When LiMg6Zn2ScO10 in C2/m is calculated with r2SCAN meta-GGA, the calculated density is 4.28 g/cc, the ΔE vs. competing phases is 35 meV atom⁻¹ and the cohesion energy is 5.09 eV per atom.
When ZnTe with 10^19.33 arsenic dopant atoms per cubic centimetre, synthesized at 1000 °C with the anion share set to 0.42 is calculated with HSE (33% exchange) defect energies with mass action, the log10 of the hole concentration in cm⁻³ is 19.33, the log10 of the compensating charge concentration in cm⁻³ is 16.5 and the chemical-potential supersaturation is -0.0959 eV.
When the (01-12) Th3CN2 surface in P-3m1, no. 164 is calculated with r2SCAN meta-GGA, the surface energy σ is 1.1 J/m^2.
As measured, Nb2Bi2PbO9 (Aurivillius, Cmc21) has a band gap of 2.88 eV (undoped, single-phase). We ran G₀W₀@r²SCAN on tetragonal Nb2Bi2PbO9 and found that its calculated fundamental band gap from G₀W₀ is 2.56 eV.
We ran PBEsol on MgO: MgO with 2 B, 1 C and 1 O added, and 2 Mg removed, in charge state +1, structure 6df9f4 and found that its energy relative to the initial configuration is -3.07 eV.
Experimentally, CdBiO2Cl (P21/m) has a volume of 18.65 Å³/atom (293 K, diffraction). We ran r²SCAN+rVV10 on CdBiO2Cl in P21/m, no. 11 and found that its V/N is 19 Å^3/atom.
As measured, CuI (F-43m) has a band gap of 3.1 eV (γ, direct). We ran DD-RSH-CAM with spin-orbit coupling on γ-CuI in F-43m, no. 216 and found that its calculated energy gap is 3.6 eV.
We ran r²SCAN+rVV10, with faces that PET-OMat relaxed and DFT didn't on TiLiTe2 in P-3m1, no. 164 (face: (0 0 1)) and found that its nanoparticle formation energy at a size of 5 nm, from slabs relaxed only with a machine-learned interatomic potential is -0.928 eV per atom.